formula & symmetry & system & experiment & functional & remark & result \\
\hline
Fe$_{2}$PtNi$_{4}$ (0 1 0) surface & #8 & slab thickness = 6.4 Å & - & r2SCAN & - & mean nearest-neighbour distance 2.409 Å; separation of the film's two opposite outermost atomic planes 5.239 Å; shortest interatomic distance 2.326 Å \\
GaB5P6 & P1 & Hg substituting for B (site 3 of 5), 1 in 10 & - & EV93 & - & calculated gap between the highest occupied and lowest unoccupied levels 0.000 eV \\
lanthanum yttriate & #31 & - & - & r2SCAN & - & formation energy -3.72 eV per atom \\
RhF3 & Fd-3m & - & - & HSE06 & - & lattice parameter along the a axis 10.29 Å \\
YPdNiIn & F-43m & (110) surface, 9.3 Å film & - & optB86b-vdW & - & near-Fermi-level density of states (DOS, window half-width ≈ 0.2 eV) 0.632 states/eV per atom \\
ordered Sn$_{0.4}$Ge$_{0.6}$ & #12 & point defect $\mathrm{Sb_{Ge}}$ (site 2 of 3), 1/18 substitution & - & PBEsol & - & near-Fermi-level density of states (DOS, window half-width ≈ 0.4 eV) 0.198 states/eV per atom \\
Y$_{3}$C$_{2}$ (11$\bar{2}$0) surface & #164 & slab thickness = 7.2 Å & - & HSE06 & - & valence band maximum below the vacuum level 2.44 eV \\
ScNi$_{3}$Ga$_{2}$ (10$\bar{1}$0) surface & #194 & slab thickness = 7.0 Å & - & r2SCAN & - & mean nearest-neighbour distance 2.427 Å; separation of the film's two opposite outermost atomic planes 5.818 Å; shortest interatomic distance 2.365 Å \\
Pb$_{5}$CdS$_{6}$ (10$\bar{1}$0) surface & #164 & slab thickness = 7.1 Å & - & PET-MAD-S 1.6 (machine-learned potential) & - & surface energy σ 0.40 J m⁻² \\
BiGaO3 & Pcca & As substituting for Bi, 1 in 8 & - & HSE06 & doubtful: it includes the strain energy of another functional's geometry & substitution energy E$_{sub}$ 0.42 eV \\
Pt$_{2}$SSe$_{2}$Te & #4 & freestanding sheet, number of layers: 1 & - & HSE06 & - & calculated band gap 2.44 eV \\
SrIr$_{2}$Si$_{2}$ & #139 & point defect $\mathrm{Ir_{Si}}^{0}$, 45 atoms/cell & - & r2SCAN & - & near-Fermi-level density of states (DOS, window half-width ≈ 0.4 eV) 0.341 states/eV per atom \\
NbPd$_{5}$Si & #65 & - & - & HSE06 & - & near-Fermi-level density of states (DOS, window half-width ≈ 0.4 eV) 0.549 states/eV per atom \\
Mg$_{2}$Cd$_{2}$Te$_{3}$Se & #5 & - & - & PBEsol & - & B$_{0}$ 41 GPa \\
ErCuAl & #189 & - & ordered moment = 6.7 μB (for Er, neutron diffraction) & HSE06 & - & near-Fermi-level density of states (DOS, window half-width ≈ 0.2 eV) 0.452 states/eV per atom; degree of spin polarisation around E$_{F}$ -2.16 %; largest on-site spin moment 3.031 Bohr magnetons \\
VWN$_{2}$ & #156 & point defect $\mathrm{Ti_{V}}$ (site 3 of 3), 1/12 substitution & - & r2SCAN+rVV10 & - & near-Fermi-level density of states (DOS, window half-width ≈ 0.4 eV) 0.401 states/eV per atom \\
ScAlN2 & - & (001) film, about 8 Å thick ({100} on the underlying cubic axes), with Y for the outermost Sc & - & HSE12 & - & calculated E$_{g}$ (direct) 0.446 eV \\
CsRbAuP & #40 & point defect $\mathrm{Cs_{i}}^{0}$, 32-atom simulation cell, with respect to the elemental phases & - & r2SCAN & doubtful & energy of formation 2.13 eV \\
TiTa$_{4}$Mo$_{5}$ & #123 & - & - & BEEF-vdW & doubtful: it includes the strain energy of another functional's geometry & formation energy -0.15 eV per atom \\
Sr2NiCu & R3m & (11-20) surface, 4.2 Å film & - & BEEF-vdW & doubtful: it includes the strain energy of another functional's geometry & surface energy σ 0.63 J m⁻² \\
Pt3AgCu8 & Pmmm & Cd substituting for Cu (site 4 of 5), 1 in 32 & - & optPBE-vdW & doubtful: it includes the strain energy of another functional's geometry & substitution energy E$_{sub}$ 0.00 eV \\
TiNb$_{3}$C$_{2}$N$_{2}$ & #139 & - & - & PBEsol & - & softest optical mode frequency at q = 0 (negative if unstable) 166.1 cm⁻¹ \\
AgCrTiS$_{4}$ & #24 & point defect $\mathrm{Te_{S}}$ (next to 1 Ag, 2 Cr and 1 Ti), 1/16 substitution & - & HISS & - & calculated largest energy gap near the Fermi level 0.691 eV; calculated gap between the highest occupied and lowest unoccupied levels 0.691 eV; net spin magnetic moment per cell 12 Bohr magnetons; largest on-site spin moment 2.990 Bohr magnetons \\
Co2PtCu12Al & C2/m & - & - & PBEsol & - & near-Fermi-level density of states (DOS, window half-width ≈ 0.4 eV) 0.652 states/eV per atom; degree of spin polarisation around E$_{F}$ -47.46 %; largest on-site spin moment 1.352 Bohr magnetons \\
ScIn$_{2}$CrO$_{6}$ & #146 & point defect $\mathrm{Sn_{In}}$ (site 2 of 2), 1/8 substitution & - & HSE06 & - & calculated largest energy gap near the Fermi level 2.180 eV; calculated gap between the highest occupied and lowest unoccupied levels 0.503 eV; net spin magnetic moment per cell 11 Bohr magnetons; largest on-site spin moment 2.867 Bohr magnetons \\
Ti6PtAu & Pm-3 & Cu substituting for Au, 1 in 4 & - & HSEsol & - & near-Fermi-level density of states (DOS, window half-width ≈ 0.4 eV) 0.773 states/eV per atom \\
Hf$_{2}$Ta$_{2}$C$_{3}$N & #47 & point defect $\mathrm{V_{Hf}}^{0}$ (next to 6 C), 32 atoms/cell & - & PBEsol & - & near-Fermi-level density of states (DOS, window half-width ≈ 0.4 eV) 0.222 states/eV per atom \\
Li$_{2}$PbGeCl$_{6}$ & #146 & point defect $\mathrm{Na_{Li}}$ (site 1 of 2), 1/6 substitution & - & MACE-MPA-0 (machine-learned potential) & - & substitution energy E$_{sub}$ 0.00 eV \\
ordered Hf$_{0.75}$Ti$_{0.25}$N & #123 & point defect $\mathrm{O_{N}}$ (next to 2 Hf and 4 Ti), 1/16 substitution & - & SevenNet-0 (machine-learned potential) & - & substitution energy E$_{sub}$ -1.00 eV \\
Na3ScF6 & P21/c & Ti substituting for Sc, 1 in 4 & - & BLYP & doubtful: it includes the strain energy of another functional's geometry & substitution energy E$_{sub}$ 2.50 eV \\
Zr$_{5}$P$_{2}$Se$_{4}$ & #12 & point defect $\mathrm{Pb_{Zr}}$ (site 1 of 3), 1/15 substitution & - & PET-OMAD-S (machine-learned potential) & doubtful: it includes the strain energy of another functional's geometry & substitution energy E$_{sub}$ 3.09 eV \\
In2AlSb3 & Cmc21 & - & - & AM05 & - & near-Fermi-level density of states (DOS, window half-width ≈ 0.4 eV) 0.350 states/eV per atom \\